Calculated properties

When unstrained YRuO3 (Pnma) is measured, the ordered moment is 0.33 μB (for Ru, 1.7 K, neutron powder diffraction). DFT (PBEsol) predicts that perovskite YRuO3 (+0.8% (010) biaxial strain) has a DOS near E_F (about ±0.4 eV) of 0.581 states/eV per atom, a spin polarisation of the electronic states near the Fermi level of -30.15 %, a max. atomic spin moment m_s of 0.572 μB, an energy difference ΔE with respect to the unstrained lattice of 1.711 meV atom⁻¹ and a mean in-plane normal stress in the tension-positive convention of 2.971 GPa.
DFT-LDA gives rhombohedral NaYIn2Cl6 (R3, #146) a computed direct gap E_g,dir of 3.186 eV.
rev-vdW-DF2 predicts that L12 AuAg3 (Pm-3m, #221) has a lowest zone-center optical phonon frequency (negative if imaginary) of 101.7 1/cm.
DFT (PBEsol) predicts that tetragonal AgCu2I4 (P-42m, #111) ((001)-plane biaxial strain: +2.4%, cell clamped out of plane) has a lowest zone-center optical phonon frequency (negative if imaginary) of 43.89 1/cm.
r2SCAN meta-GGA predicts that TiRh5 (Cmmm) (at 5 GPa) has a computed electronic band gap of 0.0 eV.
HSE06 hybrid DFT predicts that orthorhombic CaMg3O4 (Cmmm, #65) has a unit-cell parameter a of 6.190 Å, a length of lattice vector b of 8.740 Å, a lattice parameter c of 3.087 Å, a ρ_calc of 3.519 g/cm^3, a mean nearest-neighbor separation of 2.148 Å and a mean interatomic distance between magnesium and its 6 nearest neighbouring atoms of 2.161 Å.
PET-OMat-S (machine-learned potential) predicts that rhombohedral Mg4HgSSe4 (R3m, #160) has a heat of formation of -1.1 eV per atom.
Experimentally, PbZrO3 (Pbam) has a volume of 14.25 Å³/atom (300 K, diffraction). SevenNet-0 (machine-learned potential) predicts that PbZrO3 (Ima2) has a V/N of 16 Å3/atom.
HSE06 hybrid DFT gives tetragonal LaZn3Si (I4mm, #107) a heat of formation of -0.5 eV per atom.
HSE06 hybrid DFT predicts that HgIn4Sb4Se (R3m) has a V/N of 34 Å3/atom.
PET-MAD-S 1.6+D3(BJ) (machine-learned potential) gives NaCl-type RaSe a V/N of 40 Å3/atom.
DFT (PBEsol) predicts that Al3PSb2 (P3m1) has a lowest zone-center optical phonon frequency (negative if imaginary) of 35.13 1/cm, a directionally averaged lattice thermal conductivity κ_L at room temperature of 18.83 W m-1 K-1, a κ_ph(300 K) perpendicular to the c axis of 21.38 W m-1 K-1 and an orientation-averaged phonon thermal conductivity at room temperature for isotopically pure material of 19.07 W m-1 K-1.
r2SCAN meta-GGA gives monoclinic W2SiGe3 (C2, #5) (using the Ti2SiGe3 cell parameters) a mean nearest-neighbor separation of 2.592 Å and a ⟨d⟩ from the W site to its 10 NNs of 2.758 Å.
rVV10 gives trigonal Sc2O2Se (P-3m1, #164) (-3% uniaxial strain parallel to [0001]) (remark: without LO-TO splitting) a highest Γ-point phonon frequency of 499 1/cm.
HSEsol gives hexagonal TiPtSi (P6_3mc, #186) a computed electronic band gap of 0.0 eV.
rev-vdW-DF2 gives rhombohedral GaS (R3m, #160) (+1.5% (0001) biaxial strain) an energy difference ΔE with respect to the unstrained lattice of 3.406 meV atom⁻¹ and a mean in-plane normal stress in the tension-positive convention of 1.863 GPa.
DD-RSH-CAM predicts that rhombohedral NbGaF6 (R-3, #148) has a computed direct gap E_g,dir of 6.809 eV.
r2SCAN meta-GGA predicts that tetragonal La2PtZnN (P4/mmm, #123) has a V/N of 21 Å3/atom.
HSE06 hybrid DFT predicts that hexagonal CsAgS (P6_3/mmc, #194) has a ρ_calc of 5.047 g/cm^3, a mean nearest-neighbor separation of 2.930 Å, a unit-cell parameter a of 4.427 Å, a lattice parameter c of 10.58 Å and a ⟨d⟩ from the Cs site to its 12 NNs of 3.678 Å.
rVV10 predicts that L12 CrNi3 (Pm-3m, #221) has a DOS near E_F (about ±0.2 eV) of 1.221 states/eV per atom, a mean Fermi speed of 1.851 10⁵ m/s, a spin polarisation of the electronic states near the Fermi level of 71.73 % and a max. atomic spin moment m_s of 2.106 μB.
r2SCAN meta-GGA gives monoclinic NbMoNi4Si6 (Pm, #6) a ρ_calc of 5.927 g/cm^3, a mean nearest-neighbor separation of 2.323 Å, a unit-cell parameter a of 6.545 Å, a length of lattice vector b of 3.772 Å, a lattice parameter c of 7.065 Å and a cell angle beta (conventional cell) of 108.0 °.
revTPSS gives Sc3HfN4 (Cmmm) a heat of formation of -2.0 eV per atom.
HSE06 hybrid DFT gives orthorhombic Ca2MnO3 (Immm, #71) a computed electronic band gap of 0.0 eV.
DFT (PBEsol) predicts that wolframite-type ScNbO4 (P2/c, #13) (ε = +2% along [001], all other strain components zero) has an energy difference ΔE with respect to the unstrained lattice of 4.137 meV atom⁻¹ and a σ_uniaxial (tensile > 0) of 5.709 GPa.
DFT (PBEsol) predicts that orthorhombic Tl2PdCl3Br (Amm2, #38) (ε = +1.6% along [001], all other strain components zero) has a computed direct gap E_g,dir of 1.357 eV.
r2SCAN meta-GGA predicts that cubic TaNiGa (F-43m, #216) (-2% (001) biaxial strain) has an energy difference ΔE with respect to the unstrained lattice of 13.24 meV atom⁻¹ and a mean in-plane normal stress in the tension-positive convention of -7.025 GPa.
When Sn2F3Cl (P212121) is measured, the volume is 20.39 Å³/atom (diffraction). DFT (PBEsol) gives orthorhombic Sn2F3Cl (Cmcm, #63) (remark: doubtful: two programs disagree under PBEsol) a V/N of 21 Å3/atom.
In experiments on unstrained BAs (F-43m), the volume is 13.63 Å³/atom (diffraction). WC predicts that w-BAs (-1.5% uniaxial strain parallel to [0001]) has a V/N of 13 Å3/atom.
DFT-LDA predicts that trigonal Pb2SnS3 (P-3m1, #164) has a heat of formation of -0.6 eV per atom.
MS2 predicts that trigonal InAlBP3 (P3m1, #156) has an electron effective mass of 0.25 m_e.
r2SCAN meta-GGA gives HfTiNb8 (Cmmm) (+1.5% biaxial strain in the (010) plane) (remark: without LO-TO splitting) a highest Γ-point phonon frequency of 222 1/cm.
rMS-RPBEl gives rhombohedral ZrTiCSe (R3m, #160) a heat of formation of -1.1 eV per atom.